DFT results

According to DFT-LDA, GaAl2As3 (gallium aluminum arsenide) in Imm2, orthorhombic ([100] axis strained uniaxially by -3.6%) has a calculated smallest valence-to-conduction band gap at the same k-point of 1.300 eV.

According to PBE0, Ag2La2Si3O10 in I4/mmm has a calculated smallest valence-to-conduction band gap at the same k-point of 3.896 eV.

Experimentally, ZnLiAs (F-43m) has a band gap of 1.51 eV (300 K, optical absorption edge). According to HSE06 hybrid DFT, half-Heusler ZnLiAs in F-43m, cubic has a calculated smallest valence-to-conduction band gap at the same k-point of 1.897 eV.

According to PBEsol0, Pb3SnS4 in P4/mmm has a calculated smallest valence-to-conduction band gap at the same k-point of 0.971 eV.

At the HSE06 hybrid DFT level, Sr2PbZrO6 (strontium lead zirconium oxide) in Fm-3m, cubic shows a calculated smallest valence-to-conduction band gap at the same k-point of 4.248 eV.

According to AM05, TiSiO4 in Cmmm, orthorhombic has a calculated smallest valence-to-conduction band gap at the same k-point of 1.040 eV.

At the DFT (PBEsol) level, Ga2S2Te in I41md (+1.6% biaxial strain in the (001) plane) shows a calculated smallest valence-to-conduction band gap at the same k-point of 2.150 eV.

According to PBE0, tetragonal perovskite TiPbO3 has a calculated smallest valence-to-conduction band gap at the same k-point of 4.628 eV.